formula & symmetry & system & functional & remark & enthalpy of formation [eV atom⁻¹] & experiment \\
\hline
ordered Sn$_{0.5}$Ge$_{0.5}$S$_{0.5}$Te$_{0.5}$ & R3m, No. 160 & - & MACE-MPA-0 (machine-learned potential) & - & -0.2 & - \\
MgSnSbAs & Cc, No. 9 & - & PET-MAD-S 1.6+D3(BJ) (machine-learned potential) & - & -0.3 & - \\
SrMgNiPdSi$_{2}$ & P2/m, No. 10 & 1 + 1 superlattice & DFT (PBEsol) & - & -0.6 & - \\
CuCNSe & R3m, No. 160 & - & DFT (r2SCAN) & - & 0.2 & - \\
HfTiTe$_{3}$ & P2$_{1}$/m, No. 11 & - & DFT (PBEsol) & - & -0.8 & - \\
scheelite-type CaMoO4 & I41/a & - & MS2 & doubtful: it includes the strain energy of another functional's geometry & -2.6 & formation enthalpy = -1546 kJ/mol, or -2.671 eV/atom (298 K, Kubaschewski's thermochemical tables) \\
W$_{8}$CoNi & P4/m, No. 83 & 1 + 1 superlattice & DFT (r2SCAN) & doubtful: it includes the strain energy of another functional's geometry & 0.2 & - \\
ordered WSi$_{0.5}$Ge$_{1.5}$ & Amm2, No. 38 & - & DFT (LDA) & doubtful: it includes the strain energy of another functional's geometry & -0.1 & - \\
K$_{6}$OSe$_{2}$ & P-3m1, No. 164 & - & DFT (r2SCAN) & - & -1.3 & - \\
LaAuAlGa$_{2}$ & Imm2, No. 44 & - & hybrid DFT (HSE06) & - & -0.8 & - \\
ZrTe & P-6m2 & - & RPA@r2SCAN & - & -1.1 & - \\
RhCu$_{4}$ & I4/m, No. 87 & - & MACE-MPA-0 (machine-learned potential) & - & 0.0 & - \\
CoInSn & P4/nbm, No. 125 & 2 + 2 superlattice & DFT (PBEsol) & - & -0.1 & - \\
NbTaCo$_{3}$Ir & R3m, No. 160 & - & BEEF-vdW & doubtful: it includes the strain energy of another functional's geometry & -0.2 & - \\
ScInO$_{3}$ & R3c, No. 161 & - & OFR2 & - & -2.7 & - \\
ScCu2Ag3 & Imm2 & - & DFT (r2SCAN) & - & -0.1 & - \\
NiAu$_{2}$Zn & P4/mmm, No. 123 & - & PET-OMat-S (machine-learned potential) & - & -0.1 & - \\
V$_{6}$PdPt & Pm-3, No. 200 & 1 + 1 superlattice & rev-vdW-DF2 & doubtful: it includes the strain energy of another functional's geometry & -0.3 & - \\
YAgTe$_{2}$ & P-3m1, No. 164 & - & SCAN & doubtful: it includes the strain energy of another functional's geometry & -1.0 & - \\
FrKAu$_{2}$Te$_{2}$ & P-3m1, No. 164 & - & DFT (r2SCAN) & - & -0.8 & - \\
RhAl4 & I4/m & - & BEEF-vdW & - & -0.4 & - \\
Sr$_{2}$La$_{2}$CoRh & C2/m, No. 12 & 2 + 2 superlattice & BEEF-vdW & - & -0.2 & - \\
ZrTiTa2Co2 & Cmme & 2 + 2 superlattice & MACE-MPA-0 (machine-learned potential) & - & -0.2 & - \\
Pt$_{6}$SnPb & Fm-3m, No. 225 & 1 + 1 superlattice & LAK & - & -0.2 & - \\